Formula; Space group; System; Functional; Remark; Result; observed
MoAgCl6; R-3; uniaxially strained by +1% along [1-100]; r²SCAN; -; calculated band gap 0.0 eV; -
Lu3IrO6; R-3; on the lattice of Sc3IrO6; HSE06; -; calculated band gap 4.2 eV; -
Al2GeS; I-42d; -; TASK; -; "hole mass (harmonic mean over directions) 0.569 m_e; median energy of the optical transitions 5.245 eV"; -
Ba2GaNbO6; P4/mmm; uniaxially strained by -1.6% along [100]; PBEsol; -; calculated band gap 0.6 eV; -
elemental silicon-I; -; -; SCC-DFTB (tight binding); -; calculated band gap 1.3 eV; band gap = 1.1 eV (crystalline)
MgRh4ZnGa2; I-4m2; -; PET-OMat-S (machine-learned potential); -; "transverse speed of sound in a polycrystal 2.933 km/s; elastic Debye temperature 402.7 K"; -
In5GaN4Sb2; Pmm2; -; r²SCAN; -; "density 6.489 g/cm³; mean distance to the nearest neighbour 2.342 Å; lattice constant a 3.407 Å; lattice constant b 3.412 Å; lattice constant c 20.76 Å; mean distance from the N site to its 4 nearest neighbours 2.113 Å"; -
YGaGe; P63/mmc; -; r²SCAN; -; calculated band gap 0.0 eV; -
VPt3; Pm-3m; (001) plane strained biaxially by +1%; CHGNet 0.3.0 (machine-learned potential); -; volume 15 Å³/atom; unstrained VPt3 (Pm-3m): volume = 14.49 Å³/atom (diffraction)
Na2La2BiCl5; I4/mmm; -; r²SCAN+D3(BJ); -; hole mass (harmonic mean over directions) 0.209 m_e; -
Ti2TaMoCo12; Fmm2; pressure: 2.5 GPa; PBEsol; -; "density of states within about 0.4 eV of the Fermi level 1.273 states/eV per atom; spin polarisation near the Fermi level -22.11 %; largest spin moment on one atom 0.736 μB"; -
ordered Zr0.5Ti0.5O2; P2/c; (010) biaxial strain, ε_∥ = -3%, ε_⊥ = 0; SevenNet-l3i5 (machine-learned potential); -; "energy relative to the unstrained cell 32.76 meV/atom; mean in-plane stress, positive in tension -16.77 GPa"; -
MgBe3SeTe3; R3m; -; PBEsol; -; "density 4.599 g/cm³; mean distance to the nearest neighbour 2.390 Å; lattice constant a 4.018 Å; lattice constant c 39.75 Å; mean distance from the Be site to its 4 nearest neighbours 2.430 Å"; -
C14H8S2; P2_1/c; pressure: 2 GPa; GW (G0W0@PBEsol); -; calculated smallest direct gap 3.772 eV; -
LaInGa; P63/mmc; -; PBEsol; -; "density 7.220 g/cm³; mean distance to the nearest neighbour 2.923 Å; lattice constant a 4.703 Å; lattice constant c 7.768 Å; mean distance from the In site to its 3 nearest neighbours 2.715 Å"; -
WMo2Se4Te2; P-6m2; -; r²SCAN+D3(BJ); -; volume 23 Å³/atom; -
HfZrMoS6; P312; -; PBEsol+DMFT; -; "largest lasting moment of a d shell in the paramagnet 1.216 μB; largest instantaneous moment of a d shell 2.078 μB"; -
InGa2AlP4; I-4; -; SCAN; -; hole mass (harmonic mean over directions) 0.262 m_e; -
PbSn4CdSe6; P2/m; -; optB88-vdW; -; formation energy -0.6 eV/atom; -
CoAg; P4/nmm; -; LDA; without LO-TO splitting; highest zone-center phonon 277 cm-1; -
Pb3SnMgTe5; R3m; uniaxially strained by -3% along [11-20]; LDA; -; hole mass (harmonic mean over directions) 0.259 m_e; -
Li2Ba7Cd2P12O40; P-1; -; PBEsol; -; electron effective mass 1.00 m_e; -
γ-PdCl2; P21/c; -; HSE06; -; calculated band gap 2.1 eV; -
VSi4C5; R3m; -; MACE-MPA-0 (machine-learned potential); -; "shear modulus (Hill average) 107.5 GPa; Young's modulus (Hill average) 272.1 GPa; elastic constant C11 369.1 GPa; elastic constant C12 122.1 GPa; elastic constant C13 99.14 GPa; elastic constant C33 360.9 GPa"; -
Au6In2Sb; C2/m; -; r²SCAN; "doubtful: it relaxed to a cell whose proportions differ from the given one's by over 8%; without LO-TO splitting"; highest zone-center phonon 147 cm-1; -
Lu2AsO2; I4/mmm; -; PBEsol; -; "elastic constant C33 151.7 GPa; elastic constant C44 12.91 GPa; Poisson's ratio (Hill average) 0.335"; -
C3Te2; Cmce; at 8 GPa; rev-vdW-DF2; -; calculated band gap 0.0 eV; -
ScZrP2; R-3m; -; PBEsol; -; density of states within about 0.4 eV of the Fermi level 0.355 states/eV per atom; -
C8H6I4; P-1; pressure: 1.5 GPa; rVV10; -; lowest optical phonon at the zone centre (negative if imaginary) 31.30 cm⁻¹; -
AgAu5Ga2Bi2; P3m1; -; PBEsol; -; volume 22 Å³/atom; -
ScGe2BiTe5; P3m1; -2% biaxial strain in the (0001) plane; r²SCAN+rVV10; -; strain normal to the (0001) plane 1.537 %; -
Cd2Mg4S5Se; P3m1; shear strain of +4.5% between the [11-20] and [0001] directions; r²SCAN; -; electron effective mass 0.27 m_e; -